Computed values

Within HSE, Ag4Hg3Sn2Se9 (P1) is found to have a calculated band gap of 0.6 eV. Within DD-RSH-CAM with spin-orbit coupling, Cd2ZnS3 (Cc) is found to have a calculated band gap of 3.0 eV. Within HSE, ZnAlAsSe (Pmn21) is found to have a calculated band gap of 2.4 eV. PbNbSe2 (P6_3/mmc) was studied in r2SCAN+rVV10, where its calculated band gap equals 0.0 eV. Within HSE, Na3PtIn3O8 (C2/m) is found to have a calculated band gap of 3.0 eV. Within HSE, In2Te5(II) is found to have a calculated band gap of 1.4 eV. Within HSE, NdInO3 (Pnma) (remark: 4f levels left out) is found to have a calculated band gap of 4.2 eV. As measured, it has an optical gap of 4.13 eV (powder, diffuse reflectance). CeNi2Cu2Al (Cmmm) was studied in r²SCAN, where its calculated band gap equals 0.0 eV. InGaTe3 (Cc) was studied in an optimally tuned hybrid with spin-orbit coupling, where its calculated band gap equals 1.4 eV. Within r²SCAN, Cs3TaO4 (Pnma) is found to have a calculated band gap of 4.3 eV. CdIn4P4S (R3m) was studied in r2SCAN+rVV10, where its calculated band gap equals 0.9 eV. Within GW (G0W0@r2SCAN), wolframite InTaO4 (P2/c) (start: r²SCAN) is found to have a calculated band gap of 5.7 eV. Within HSE, Fe11Ti5O24 (P1) is found to have a calculated band gap of 1.3 eV. C54 TiSi2 (Fddd) was studied in r²SCAN, where its calculated band gap equals 0.0 eV. Experiment gives it a band gap of 0 eV (a metal, no gap). Within r²SCAN, tetragonal Fe3B (I-4) is found to have a calculated band gap of 0.0 eV. Mg6HfS8 (Fm-3m) was studied in G0W0 with spin-orbit coupling, where its calculated band gap equals 4.0 eV. La7PdNb24O72 (P1) was studied in HSE, where its calculated band gap equals 2.8 eV. NiPd3 (Pm-3m) was studied in r²SCAN, where its calculated band gap equals 0.0 eV. ordered CdSe0.5S0.5 (P-4m2) was studied in HSE, where its calculated band gap equals 1.8 eV. Within HSE, AgAlTeS (Cc) is found to have a calculated band gap of 2.4 eV. Within an optimally tuned hybrid with spin-orbit coupling, Bi2WO6 (Aea2) is found to have a calculated band gap of 3.5 eV. ZrSbSe (Immm) was studied in HSE06 with spin-orbit coupling, where its calculated band gap equals 0.0 eV. Within HSE, ordered Sc0.25Al0.75N (Cm) is found to have a calculated band gap of 5.0 eV. Within HSE, La2SnSe (I4_1/amd) is found to have a calculated band gap of 0.0 eV. Ba7Nb4MoO20 (P3m1) was studied in HSE, where its calculated band gap equals 4.2 eV. GeTe2 (I4/mcm) was studied in r2SCAN+rVV10, where its calculated band gap equals 0.0 eV. Experiment gives GeTe2 (amorphous) an optical gap of 0.85 eV (film, as-deposited, 100 nm thick, Tauc plot). Ta3O8 (Pmc2_1) was studied in HSE, where its calculated band gap equals 0.0 eV. Within HSE, In2O3 (Pbcn) is found to have a calculated band gap of 2.5 eV. In the lab, In2O3 (bixbyite) shows a band gap of 2.9 eV (direct, dipole-forbidden). SmOF (R-3m) (start: r²SCAN) was studied in GW (G0W0@r2SCAN) (remark: 4f levels left out), where its calculated band gap equals 7.2 eV. Within HSE, Tl2GeO3 (Cmc21) is found to have a calculated band gap of 3.3 eV. ordered AuGa0.5Al0.5Se2 (I-4) was studied in G0W0 with spin-orbit coupling, where its calculated band gap equals 0.6 eV. MoGa15Si8Te8 (C2) was studied in HSE, where its calculated band gap equals 0.1 eV.